Calculated properties

ScIn2N3 (Imm2); PET-OMat-S (machine-learned potential); B_0 124 GPa
ordered Cd2Sn0.5Si0.5O4 (F-43m); PBEsol; volume per atom 12.7 Å^3/atom
Mg4SeTe3 (R3m); HSE06; volume per atom 31.8 Å^3/atom
Hf2TiVN (P4/mmm), on the lattice of Hf2TiTaN; PBEsol; N(E) within ~0.2 eV of E_F 0.901 states/eV per atom; largest local spin magnetic moment μ_spin 0.000 Bohr magnetons; ħω_p (directional average) 3.845 eV; in-plane Drude plasma frequency 3.831 eV; c-axis unscreened plasma energy 3.872 eV; ρ_0λ averaged over transport directions 11.23 10⁻¹⁶ Ω m²
RbBaSbCl6 (P312); r²SCAN0; calculated energy band gap 5.31 eV
Ti2Sn (Cmmm); HSE06; N(E) within ~0.2 eV of E_F 0.679 states/eV per atom
ScCuSe2 (P-421m); RS-DDH; calculated lowest direct bandgap 1.455 eV
ordered FrCs0.5K1.5I3 (C2/m); PET-MAD-S 1.6+D3(BJ) (machine-learned potential); wavenumber of the lowest-lying optical phonon at the Brillouin zone centre (negative if imaginary) 27.97 cm⁻¹
SnPtS4 (P-3m1), +3% uniaxial strain along [1-100]; PET-OMat-S+D3(BJ) (machine-learned potential); volume per atom 19.9 Å^3/atom
Nb3Au (Pm-3n); MS-PBEl; volume per atom 17.5 Å^3/atom [measured: volume 17.56 Å³/atom (diffraction)]
NaZr2PTe2 (R-3m); PBEsol; B_0 60 GPa
RuAgZnSn (F-43m); r²SCAN+SOC; N(E) within ~0.2 eV of E_F 0.535 states/eV per atom; average Fermi velocity 6.066 10⁵ m/s
MgPd2Ga (P4/mmm); SevenNet-l3i5 (machine-learned potential); wavenumber of the lowest-lying optical phonon at the Brillouin zone centre (negative if imaginary) 83.96 cm⁻¹
LaPtAs (I41md); r²SCAN; formation energy from the elements -1.45 eV atom⁻¹
Ti3Mg5 (Pmmm); PBEsol; formation energy from the elements 0.19 eV atom⁻¹
Cu2Pt3 (P-3m1); LAK; volume per atom 15.7 Å^3/atom
CdZn5SSe5 (Cm), +2.4% shear strain between [001] and [010]; r²SCAN; wavenumber of the lowest-lying optical phonon at the Brillouin zone centre (negative if imaginary) 39.48 cm⁻¹
Na2PbCl4 (Cmmm); HSE06; calculated energy band gap 4.64 eV
ZrRhAg2 (I4/mmm); BEEF-vdW; formation energy from the elements -0.30 eV atom⁻¹
AlBNAs (R3m); PET-OMAD-S (machine-learned potential); modulus of rigidity (Hill average) 87.67 GPa; VRH-averaged elastic modulus E 219.4 GPa; single-crystal elastic constant C11 297.8 GPa; single-crystal elastic constant C12 82.60 GPa; single-crystal elastic constant C13 63.37 GPa; single-crystal elastic constant C33 307.7 GPa
Y2NiP (Amm2); PBEsol (remark: without LO-TO splitting); highest optical phonon frequency at Γ 288 cm⁻¹
NbTaS3Se (P3m1); rVV10; volume per atom 20.6 Å^3/atom
Ga3PAsSb (Cm); PBEsol; B_0 67 GPa
MgZrIrTl (F-43m), on the lattice of MgZrIrAl; HSE06; calculated lowest direct bandgap 1.954 eV